Computed values

At the PET-MAD-S 1.6 (machine-learned potential) level, rutile TiO2 [P42/mnm] (+1.5% biaxial strain in the (110) plane) shows a volume of 10.7 Å³/atom. Measurements on unstrained TiO2 (P42/mnm) find a volume of 10.39 Å³/atom (300 K, diffraction).
At the PBE+D3 level, wurtzite gallium(III) phosphide [P63mc] ((0001) in-plane biaxial strain of -0.75%) shows a volume of 20.7 Å³/atom. Measurements on unstrained GaP (F-43m) find a volume of 20.24 Å³/atom (diffraction).